revPBE+D3(BJ) run on Ga3InAs4 (Cm, No. 8) (remark: doubtful: it includes the strain energy of another functional's geometry) finished: heat of formation = -0.22 eV/atom
DFT (PBE) run on CaRuO2S (P4/mmm, No. 123) finished: atomic volume = 15.1 Å3/atom
DFT (PBEsol) run on Cu2Al2Se3Te (C2, No. 5) finished: calculated E_gap = 0.93 eV
PBE+D3(BJ) run on Si5GeN8 (Cc, No. 9), shear strain of +4.5% between the [001] and [010] directions finished: calculated E_gap = 4.21 eV
DFT (PBE) run on Hf4Ti4Si5 (Cmmm, No. 65) finished: cell parameter a = 8.094 Å, b-axis lattice constant = 8.774 Å, unit cell dimension c = 6.752 Å, D_calc = 7.244 g/cm3, mean nearest-neighbour distance = 2.640 Å, minimum distance from Hf to its nearest neighbors = 2.685 Å
CHGNet 0.3.0+D3(BJ) (machine-learned potential) run on Sn3GeO8 (C2/m, No. 12), +3% (001) biaxial strain finished: atomic volume = 11.8 Å3/atom
DFT (r2SCAN) run on WVSeTe3 (P3m1), +1.2% biaxial strain in the (0001) plane finished: magnetization M = 0.16 μB per atom
PET-MAD-S 1.6 (machine-learned potential) run on Ge4C (Imma, No. 74) finished: heat of formation = 0.65 eV/atom
HSEsol run on rutile TiO2 (P42/mnm), +2% uniaxial strain along [100] finished: calculated smallest valence-to-conduction band gap at the same k-point = 3.326 eV [experimental value: unstrained TiO2 (rutile, P42/mnm): smallest direct gap 3.2 eV]
DFT (PBEsol) run on B2 CoFe (Pm-3m), at 15 GPa finished: magnetization M = 2.21 μB per atom [experimental value: CoFe (ordered CsCl type, Pm-3m) at ambient pressure: saturation moment per atom 2.5 μB (298 K, atomically ordered, approximate value)]
DFT (r2SCAN) run on Ge2N2O (Cmc21), -0.5% uniaxial strain along [001] finished: atomic volume = 13.8 Å3/atom [experimental value: unstrained Ge2N2O (Cmc21): volume 13.68 Å³/atom (diffraction)]
DFT (PBEsol) run on HgCdSTe (P3m1, No. 156) finished: heat of formation = -0.29 eV/atom
RPBE run on WMo (Cmmm, No. 65), -3% (100) biaxial strain, out-of-plane dimension fixed finished: near-Fermi-level density of states (DOS, window half-width ≈ 0.2 eV) = 0.522 states/eV per atom
PET-MAD-S 1.6 (machine-learned potential) run on K2YTe2F (Cmmm) (remark: without LO-TO splitting) finished: highest Γ-point phonon frequency = 184 cm⁻¹
revPBE run on AgAu2 (I4/mmm) finished: calculated E_gap = 0.00 eV
PBE+D3(BJ) run on VSeTe (P-6m2, No. 187) finished: heat of formation = -0.47 eV/atom
DFT (PBEsol) run on Li2Mg2CO (R3m, No. 160), external pressure of 3 GPa finished: ΔV/V0 = -3.558 %
HSE06@PBE run on K3Sb (P63/mmc, No. 194) finished: calculated E_gap = 0.98 eV [experimental value: band gap 1.1 eV (hexagonal, Na3As type, n-type)]
DFT (PBE) run on In5AlN3As3 (Cm, No. 8) finished: cell parameter a = 14.75 Å, b-axis lattice constant = 3.914 Å, unit cell dimension c = 8.900 Å, D_calc = 5.802 g/cm3, mean nearest-neighbour distance = 2.231 Å, conventional unit cell angle β = 104.7 °
AM05 run on CuCo2AlO4 (C2/m, No. 12) (remark: doubtful: it includes the strain energy of another functional's geometry) finished: heat of formation = -0.97 eV/atom
GFN1-xTB (tight binding) run on W7Mo (P-4m2) finished: atomic volume = 17.8 Å3/atom
PBE+D3(BJ) run on ReSSe (P-6m2) finished: D_calc = 9.227 g/cm3, mean nearest-neighbour distance = 2.465 Å, cell parameter a = 3.163 Å, unit cell dimension c = 12.35 Å, mean distance between the rhenium site and the 6 closest atoms = 2.465 Å
TASK run on GeBi2Sb2Se7 (P3m1, No. 156) finished: calculated smallest valence-to-conduction band gap at the same k-point = 0.720 eV
rev-vdW-DF2 run on PbSi2S (Cm, No. 8), external pressure of 1.5 GPa finished: atomic volume = 21.8 Å3/atom